DFT results

We ran HSE06 on orthorhombic tin aluminum niobium oxide (Sn2AlNbO6) in Pmm2 and found that its computed lowest direct band-gap energy E_dir is 2.144 eV.
We ran PBEsol on Zr2Pt2GePb in R3m (remark: without LO-TO splitting) and found that its ω_max(Γ) is 230 cm-1.
We ran PBEsol on PbLaO2Br in I4mm (remark: without LO-TO splitting) and found that its ω_max(Γ) is 421 cm-1.
When TiMoRuPt in Pmmm is calculated with PBEsol, the lowest Γ-point phonon frequency excluding acoustic modes (imaginary reported as negative) is 114.0 cm-1.
When epsilon-InSe in P-6m2 (+0.8% uniaxial strain along [0001]) is calculated with HSE06+D3, the average volume per atom is 30.3 Å3/atom.
When Ba4Ca4Ga3Sn in P1 is calculated with PBEsol, the E_form is -0.35 eV/atom.
When BiInSb2Se6 in R3m is calculated with HSE06+D3(BJ), the computed lowest direct band-gap energy E_dir is 0.671 eV.
When orthorhombic tin lead silicide (Sn3Pb2Si3) in Amm2 (at 1 GPa) is calculated with HSE06, the density of states within about 0.2 eV of the Fermi energy is 0.058 states/eV per atom.
When monoclinic Cu2Fe2Te3S in C2 is calculated with PBEsol (remark: not the ground state), the density of states within about 0.2 eV of the Fermi energy is 0.806 states/eV per atom, the spin polarization near the Fermi level is -19.27 % and the largest on-site spin moment is 2.243 μ_B.
We ran TPSSh on trigonal tellurium disulfide in P-3m1 (-1.5% biaxial strain in the (0001) plane) and found that its computed lowest direct band-gap energy E_dir is 0.912 eV.
When rhombohedral GaAlNP in R3m (at 2 GPa) is calculated with r2SCAN, the volumetric strain is -1.682 %.
When KAg3SnSe4 in P-43m is calculated with DD-r2SCANH, the computed lowest direct band-gap energy E_dir is 2.651 eV.
We ran r2SCAN on orthorhombic Y-Mg-Pd-Zn compound YMg5Pd3Zn3 in Imm2 and found that its E_form is -0.43 eV/atom.
When tetragonal Ta-Cu-Zn compound TaCuZn2 in P4mm is calculated with r2SCAN, the (ρλ)_ab is 8.464 10⁻¹⁶ Ω m² and the ρ_0 × λ (∥ c) is 15.34 10⁻¹⁶ Ω m².
We ran PBEsol on orthorhombic Ta-W-Al compound Ta2WAl9 in Fmmm and found that its lowest Γ-point phonon frequency excluding acoustic modes (imaginary reported as negative) is 62.67 cm-1, its e-ph coupling constant is 0.495 and its conduction-electron mean free path at 300 K is 6.872 nm.
When γ''-NbNi3 in I4/mmm (+1% uniaxial strain along [110]) is calculated with HSE06, the average volume per atom is 12.0 Å3/atom. When unstrained NbNi3 (I4/mmm) is measured, the volume is 12.14 Å³/atom (diffraction).